Simulation summary

## (100)-oriented Sc2Zn2Sn surface (space group P4/mbm, #127), film 13.6 angstroms in thickness
r2SCAN results
density of states within about 0.2 eV of the Fermi level: 0.626 states/eV per atom

## AuAg4Zn4 (space group I4/mmm, #139)
r2SCAN results
remark: doubtful: it includes the strain energy of another functional's geometry
formation energy: -0.1 eV/atom

## WNi2Co (space group Ama2, #40)
HSE06 results
calculated band gap: 0.0 eV

## (11-20)-oriented ordered Ba0.5Sr0.5O surface (space group P-6m2, #187), film 9.1 angstroms in thickness
MACE-MPA-0 (machine-learned potential) results
surface energy: 0.7 J/m2

## Al4GeSiO10 (space group Amm2), neutral Al vacancy (site 1 of 2), 48-atom cell
PBEsol results
remark: doubtful
net spin moment of the cell: 1 μB

## copper germanate (CuGeO3) (space group C2/m, #12), free-standing 2D crystal, 2 monolayers
HSE06+D3 results
remark: not the ground state
calculated band gap: 3.5 eV
experiment: bulk CuGeO3 (orthorhombic chain germanate, Pmma): band gap 3.5 eV (optical absorption)

## NiP2 (space group Pnnm), Ag substituting for Ni, 12.5% Ag
HSE06 results
density of states within about 0.4 eV of the Fermi level: 0.213 states/eV per atom

## Pt2PdAl (space group Fmmm, #69), Sn_Al defect, 1 in every 8 substituted
r2SCAN-L results
remark: doubtful: it includes the strain energy of another functional's geometry
substitution energy: 1.2 eV

## (100)-oriented BaMgAu2Ga surface (space group I-4m2, #119), film 4.4 angstroms in thickness
vdW-DF-C09 results
work function: 2.1 eV

## La2CuSbS5 (space group Ima2, #46), Hg_Sb defect, 1 in every 4 substituted
PBEsol results
remark: doubtful: it relaxed to a cell whose proportions differ from the given one's by over 8%
substitution energy: 1.8 eV

## Nb2IrS6 (space group C2/m, #12)
r2SCAN+D3(BJ) results
lattice constant a: 12.17 Å
lattice constant b: 3.407 Å
lattice constant c: 9.613 Å
density: 5.439 g/cm³
mean distance to the nearest neighbour: 2.408 Å
β of the conventional cell: 119.1 °

## Ga7Te10 (space group R32, #155), Li_Te defect (site 3 of 5), 1 in every 20 substituted
BEEF-vdW results
remark: doubtful: it includes the strain energy of another functional's geometry
substitution energy: 0.0 eV